Calculated properties

DFT (PBEsol) predicts that AlIn2N4Sc (P2/m, monoclinic) has a hole mass (harmonic mean over directions) of 0.447 m_e, a shear modulus (Hill average) of 117.5 GPa, a Young's modulus (Hill average) of 295.5 GPa, a Poisson's ratio (Hill average) of 0.257 and a longitudinal speed of sound in a polycrystal of 7.355 km/s.

PET-OMat-S (machine-learned potential) predicts that GdIr (P6_3/mmc, hexagonal) has a formation energy of -0.73 eV per atom.

DFT (r2SCAN) gives α-sodium ferrite (R-3m, rhombohedral) (remark: not the ground state) a volume of 10.6 Å³ per atom. In the lab, NaFeO2 (Pna21) shows a volume of 13.60 Å³/atom (diffraction).

LDA (VWN) gives BeO (Pm-3n) a theoretical band gap of 5.12 eV. As measured, BeO (P63mc) has a band gap of 10.6 eV.

hybrid DFT (HSE06) gives BaScSn (P4/nmm, tetragonal) a bulk modulus of 34 GPa.

r²SCAN+rVV10 gives GeNbTi (I4/mmm, tetragonal) (at the lattice parameters of HfTiGe) a density of states within about 0.2 eV of the Fermi level of 0.666 states/eV per atom.

N12-SX gives ScAgSe2 (R3m) (+1.5% uniaxial strain along [0001]) a theoretical band gap of 1.60 eV.

DFT (PBEsol) predicts that Cu2Pt (P-3m1, trigonal) has a volume of 12.8 Å³ per atom.

GLLB-SC predicts that CdZn2STe2 (I-4m2) (-3% uniaxial strain along [001]) has a theoretical band gap of 1.65 eV.

DFT (r2SCAN) gives Cd4Hg2STe5 (P3m1, trigonal) (remark: without LO-TO splitting) a highest zone-center phonon of 261 cm⁻¹.

DFT (PBEsol) gives HgIIn (F-43m, cubic) (remark: without LO-TO splitting) a highest zone-center phonon of 73 cm⁻¹.

r²SCAN+rVV10 gives CoFeNb10 (I4/mmm, tetragonal) a density of states within about 0.4 eV of the Fermi level of 1.007 states/eV per atom, a spin polarisation near the Fermi level of 10.94 %, a largest spin moment on one atom of 2.075 μB and an energy of mixing from Nb5Fe and Nb5Co in the P4/mmm structure of -22.20 meV/atom.